DFT results

1. W2GeSiO8 in Cmmm, on the lattice of Hf2GeSiO8: DFT (PBEsol) computed E$_{gap}$ 0.0 eV
2. Bi$_2$O$_2$Se in I4/mmm: AM05 enthalpy of formation -1.0 eV atom⁻¹ [expt.: formation enthalpy = -438 kJ/mol (give or take 0.035, at 298 K, from decomposition pressures)]
3. HfZr$_3$CN$_3$ in R3m: DFT (PBE) enthalpy of formation -1.6 eV atom⁻¹
4. 21R-SiC, shear strain of +4.5% between the [11$\bar{2}$0] and [1$\bar{1}$00] directions: DFT (PBEsol) computed lowest direct band-gap energy E$_{dir}$ 2.693 eV [expt.: unstrained SiC (cubic, F-43m): smallest direct gap = 6.0 eV (300 K)]